Calculated properties

formula; symmetry; system; functional; result; experiment
ScVO4 (scandium orthovanadate); P2/c; -; r2SCAN+rVV10; "lowest optical vibration at Γ 93 cm⁻¹; highest vibration at Γ, with the longitudinal shift 915 cm⁻¹; mean frequency of the polar vibrations 119 cm⁻¹"; -
Ti2AlC MAX phase; P63/mmc; -; r2SCAN meta-GGA; energy of the cheapest swap of two unlike atoms 3.07 eV; -
Mo2NaS4; R-3m; wavelength: 633, thickness: 10; DFT (PBEsol); "mean absorption of a small sphere in water from 400 to 700 nm 15.7 μm² per μm³; mean absorption of a small sphere in water from 700 to 1350 nm 10.7 μm² per μm³; mean ε2 of the transitions between bands from 800 to 2500 nm 19.4"; -
LiOH·H2O; Pma2; -; rev-vdW-DF2; volume 7 Å³ per atom; LiH3O2 (C2/m): volume = 7.59 Å³/atom (diffraction)
GeP2 (germanium diphosphide); Pmc2_1; -; r2SCAN meta-GGA; density 3.17 g/cm³; -
In4Rb; I4/mmm; -; r2SCAN meta-GGA; volume 31 Å³ per atom; -
BaBi2K4; R3m; -; r2SCAN meta-GGA; formation energy -0.7 eV per atom; -
BaO3Ta; Pm-3m; species: O2; r2SCAN meta-GGA; "energy given off on taking up O2 9.13 eV per molecule; mass that the first step takes up as O2 2.0 %"; -